First-principles data

formula, symmetry, system, theory, remark, result, experiment
CuPS, Pnma, -, r2SCAN+rVV10, without scattering by electrons, mean lattice thermal conductivity with one isotope of each element at 300 K by the Boltzmann equation in r2SCAN 11.22 W/(m K), -
inverse trirutile WCr₂O₆, -, -, Boltzmann equation in r2SCAN+U, without scattering by spins, ratio of the best direction's lattice thermal conductivity to the worst's at 300 K by the Boltzmann equation in r2SCAN+U 1.09; lattice thermal conductivity in its worst direction at 300 K by the Boltzmann equation in r2SCAN+U 25.87 W/(m K); mean lattice thermal conductivity in r2SCAN+U at 300 K 26.6 W/(m K), -
Mo₆NdTe₈, R3̄, -, r2SCAN+rVV10, -, volume 24.8 Å³ per atom, -
Nb₂Sn₃Co₃Li₄O₁₆, Cm, -, "HSE06, on the structure from r2SCAN+U", -, electronic permittivity 3.92, -
praseodymium metaborate, C2/c, -, r2SCAN+rVV10, -, lattice thermal conductivity in its best direction at 300 K by the Boltzmann equation in r2SCAN 11.03 W/(m K), -
strontium tellurate, Pbcn, -, "G0W0 from r2SCAN, before the exciton", -, "calculated band gap by G0W0, before the exciton 5.45 eV", -
In₂KSb₂, C2/m, -, r2SCAN+rVV10, -, ratio of the second-greatest to the greatest of the three principal plasma energies 0.62; share of sunlight that a flat surface absorbs 60 %; transmittance of daylight through a film 200 nm thick 0.00 %; plasmonic quality −ε1/ε2 at 555 nm 0.00; reflectance at 555 nm 38 %; contrast of the reflectance between polarisations at 555 nm 10 points, -
harmunite (calcium ferrite), -, -, r2SCAN+U, -, bulk modulus 179 GPa, bulk modulus = 181 GPa (synchrotron powder diffraction in a diamond anvil cell)
chalcopyrite lithium aluminum telluride, -, -, "MPB, on r2SCAN with the gap of HSE06", -, least pitch of two waveguides at 1550 nm 1730 nm, -
CaGeN, P3̄m1, "temperature: 300, grain: 20", r2SCAN meta-GGA, "without scattering by electrons; metallic, and in good metals electrons carry most of the heat; the lattice part leaves out scattering by electrons, so may be too high", lattice thermal conductivity in its best direction at 300 K by the Boltzmann equation in r2SCAN 19.89 W/(m K); mean lattice thermal conductivity with one isotope of each element at 300 K by the Boltzmann equation in r2SCAN 16.28 W/(m K); lattice thermal conductivity along a at 300 K by the Boltzmann equation in r2SCAN 13.53 W/(m K); lattice thermal conductivity along b at 300 K by the Boltzmann equation in r2SCAN 13.53 W/(m K); lattice thermal conductivity along c at 300 K by the Boltzmann equation in r2SCAN 19.89 W/(m K), -
ordered CuBSe₀.₅S₁.₅, C2, -, r2SCAN meta-GGA, -, lattice thermal conductivity along a at 300 K by the Boltzmann equation in r2SCAN 9.70 W/(m K); lattice thermal conductivity along b at 300 K by the Boltzmann equation in r2SCAN 7.74 W/(m K); lattice thermal conductivity along c at 300 K by the Boltzmann equation in r2SCAN 9.57 W/(m K); free path beyond which half of the heat is carried at 300 K by the Boltzmann equation in r2SCAN 184.3 nm; mean lattice thermal conductivity with one isotope of each element at 300 K by the Boltzmann equation in r2SCAN 9.11 W/(m K); share of the heat-carrying phonons' scattering that is by four-phonon collisions at 300 K by the Boltzmann equation in r2SCAN 7.0 %, -
FeMg₂BiO₆, R3, -, r2SCAN+U, -, shear modulus 85 GPa; Young's modulus 217 GPa, -
GaCo₂Fe₈, C2/m, (511̄) slab, r2SCAN meta-GGA, -, surface energy 2.36 J/m², -
Cd₂Pt₃, I4/mmm, -, G0W0 from r2SCAN, -, lifetime of electrons at 2 eV by G0W0 9.7 fs; inelastic mean free path of electrons at 2 eV by G0W0 10.9 nm; inelastic mean free path of electrons at 5 eV by G0W0 3.44 nm; lifetime of holes at 2 eV by G0W0 4.7 fs; inelastic mean free path of holes at 2 eV by G0W0 1.4 nm, -
Ag₂NdSi₂, I4/mmm, -, r2SCAN with the coupling to phonons, -, "Sommerfeld coefficient γ in r2SCAN, with any correction for spin-orbit coupling 3.04 mJ/(mol K²)", -
Al₃Cu₁₃, Amm2, -, r2SCAN meta-GGA, -, density 7.87 g/cm³; energy above competing phases 29 meV/atom; cohesive energy 3.96 eV/atom; states at Fermi level 0.30 per eV per atom, -
SnTiSc, P4/nmm, -, r2SCAN meta-GGA, -, largest atomic moment 0.81 μB; magnetisation 0.00 T; size of the spin polarisation at Fermi level 0.00 %; lead of parallel spins over the best other order -4 meV per magnetic atom, -
ZnCo₂Si, Fm3̄m, -, r2SCAN meta-GGA, -, net moment 0.00 μB per atom, -
V₂GeC MAX phase, -, -, r2SCAN meta-GGA, -, ratio of the second-greatest to the greatest of the three principal plasma energies 1; share of sunlight that a flat surface absorbs 44 %; transmittance of daylight through a film 200 nm thick 0.00 %; plasmonic quality −ε1/ε2 at 555 nm 0.00; reflectance at 555 nm 50 %; contrast of the reflectance between polarisations at 555 nm 15 points, -
In₅La₃O₁₂, Ia3̄d, -, r2SCAN0, -, volume 14.7 Å³ per atom, -
In₇Pt₄La₃, C2/m, -, r2SCAN meta-GGA, -, density 10.24 g/cm³; energy above competing phases 10 meV/atom; cohesive energy 4.54 eV/atom; states at Fermi level 0.48 per eV per atom, -
Al₂Ag₁₀Ca, Immm, -, r2SCAN meta-GGA, -, net moment 0.00 μB per atom, -
niobium mononitride, P6̄2m, -, r2SCAN meta-GGA, -, calculated band gap 0.00 eV, "NbN (Fm-3m): band gap = 0 eV (a metal, no gap)"
ScSb3Te6, R-3m, -, r2SCAN+rVV10, -, volume 32.4 Å³ per atom, -